First-principles data

monoclinic intermetallic SrZnSn2 [P21/m], (010) surface, 11.3 Å thin film by HISS → WF 4.01 eV
Ga4Al2PAs5 [Pm], neutral Al vacancy (site 2 of 2), 24-atom cell by DD-PBE0 → calculated largest E_g near the Fermi energy 0.679 eV, calculated energy gap between occupied and unoccupied states 0.000 eV
tetragonal ruthenium zinc tin germanide (Ru4Zn2SnGe) [P4/mmm], point defect Pb(Sn), on 1 of 4 sublattice sites by r²SCAN → average DOS within approximately ±0.4 eV of the Fermi level 0.881 states/eV per atom
CuTi2Te4 [I41/amd], Sn substituting for Ti, 1 in 8 by PET-OMat-S (machine-learned potential) → substitution energy E_sub 1.15 eV
monoclinic Hg3SSe7Zn5 [Pm], neutral point defect S(i), 32 atoms per supercell, pure elements as reference by GGA-PBEsol → formation energy 1.41 eV
trigonal HgS2Se2Zn3 [P3m1], neutral point defect Vac(S) (site 2 of 4), 48 atoms per supercell, pure elements as reference by PET-OMat-S (machine-learned potential) → formation energy 1.29 eV
YCu4P2 [P42/mnm], (001) surface, 7.5 Å film by HSE → WF 3.64 eV
Cs2RbFeF6 [Fm-3m], neutral Li interstitial, 30-atom cell by r²SCAN → calculated largest E_g near the Fermi energy 2.246 eV, calculated energy gap between occupied and unoccupied states 0.000 eV
cubic intermetallic Pt2Al [Fm-3m], point defect Pd(Pt), on 1 of 16 sublattice sites by GGA-PBEsol → substitution energy E_sub 0.15 eV
Ga2SSe, point defect As(S) in a sheet, on 1 of 8 sublattice sites by sX-LDA (remark: doubtful) → ionization potential (IP) 6.27 eV
hexagonal magnesium zinc oxide (MgZnO2) [P63mc], neutral point defect Vac(Zn), periodic cell with 32 atoms by r²SCAN → calculated largest E_g near the Fermi energy 2.150 eV, calculated energy gap between occupied and unoccupied states 0.025 eV; vs measured: MgZnO2 (alloy, P63mc): band gap = 4.5 eV (film)
orthorhombic intermetallic TiMo5IrAg [Pmm2] by r2SCAN+SOC → average DOS within approximately ±0.4 eV of the Fermi level 0.927 states/eV per atom
In2Te, (100) film, about 9 Å thick by HSEsol → average DOS within approximately ±0.2 eV of the Fermi level 0.263 states/eV per atom
monoclinic vanadium tin sulfide (VSnS4) [P21/c], (001) surface, 6.2 Å thin film by GGA-PBEsol → ionization potential (IP) 4.86 eV
tetragonal cesium cobalt sulfide (CsCo2S2) [I4/mmm], (100) surface, 3.7 Å thin film by r²SCAN (remark: doubtful: it includes the strain energy of another functional's geometry) → E_surf 0.59 J/m2
monoclinic CGe8Sn5 [Cm], neutral point defect Vac(Ge) (site 3 of 8), 42 atoms per supercell, pure elements as reference by PET-MAD-S 1.6 (machine-learned potential) → formation energy 1.19 eV
orthorhombic magnesium zinc tungsten nitride (MgZnW2N4) [Imm2] by PET-OMAD-S (machine-learned potential) → Voigt–Reuss–Hill shear modulus 150.5 GPa, modulus of elasticity (Hill average) 378.4 GPa, maximum phonon frequency at Γ (simulation cell) 741.8 cm-1, alloy formation enthalpy from the P63/mmc parent compounds MgWN2 and ZnWN2 -8.177 meV/atom, Poisson's ratio (Voigt–Reuss–Hill average) 0.257, polycrystalline P-wave velocity 6.481 km s⁻¹
triclinic zirconium titanium silicide (ZrTiSi4) [P-1], (010) surface, 15.1 Å thin film by rev-vdW-DF2 (remark: doubtful: it includes the strain energy of another functional's geometry) → E_surf 1.86 J/m2
trigonal cesium manganese bismuth chloride (CsMnBiCl6) [P312], (11-20) surface, 10.2 Å thin film by r2SCAN+rVV10 → highest spin moment of any atom 4.540 Bohr magnetons
monoclinic Ge3O8Si [P2/m] by r²SCAN → static dielectric constant ε_0 12.3
TaW4N5 [P-6m2] by r²SCAN → lattice parameter along the a axis 2.874 angstrom, cell length c 14.39 angstrom
monoclinic CoFe3Ni6Pt2V4 [C2] by MACE-MPA-0 (machine-learned potential) → Voigt–Reuss–Hill shear modulus 90.84 GPa, modulus of elasticity (Hill average) 237.0 GPa, maximum phonon frequency at Γ (simulation cell) 287.5 cm-1, alloy formation enthalpy from the I4mm parent compounds V2Fe2PtNi3 and V2Co2PtNi3 -3.621 meV/atom, Poisson's ratio (Voigt–Reuss–Hill average) 0.305, polycrystalline P-wave velocity 5.704 km s⁻¹
rhombohedral indium bismuth selenide (InBi2Se4) [R-3m], 2D sheet, 1 layer thick by r2SCAN+D3(BJ) → WF 4.88 eV
cubic intermetallic ScZrRuCo [F-43m], (110) surface, 6.7 Å thin film by HSE → calculated energy band gap 0.00 eV
tetragonal intermetallic TaRu3Al2 [P4/mmm], (110) surface, 8.7 Å thin film by r2SCAN+SOC → WF 4.72 eV
rhombohedral BeCd3S2Te2 [R3m], neutral point defect H(i), periodic cell with 32 atoms by HSE → calculated largest E_g near the Fermi energy 1.209 eV, calculated energy gap between occupied and unoccupied states 0.000 eV
trigonal AsAuHLa [P3m1] by HSE → calculated minimum direct band gap 0.751 eV, hole effective mass m_h* harmonically averaged over directions 0.154 m_e
trigonal S2Se6TaW3 [P3m1], point defect As(S) (site 2 of 2), on 1 of 6 sublattice sites by rev-vdW-DF2 → average DOS within approximately ±0.4 eV of the Fermi level 0.330 states/eV per atom
monoclinic lanthanum nickel silicide (La3Ni4Si2) [C2/m], (010) surface, 6.0 Å thin film by r²SCAN → mean NN distance 2.457 angstrom, z_max − z_min of the slab's atomic positions 4.267 angstrom, closest atom–atom distance 2.170 angstrom
hexagonal aluminum boride (AlB2) [P6/mmm], point defect Rh(Al), on 1 of 18 sublattice sites by r2SCAN+SOC (remark: doubtful) → substitution energy E_sub 0.39 eV
tetragonal cesium rubidium tin bromide (CsRbSn4Br10) [I422] by SevenNet-0+D3(BJ) (machine-learned potential) → S-wave velocity of the polycrystalline material 1.235 km s⁻¹, elastic Debye temperature θ_D 127.2 K
orthorhombic B4HgO7 [Pmn21] by MS0 → calculated largest E_g near the Fermi energy 4.467 eV, calculated energy gap between occupied and unoccupied states 2.249 eV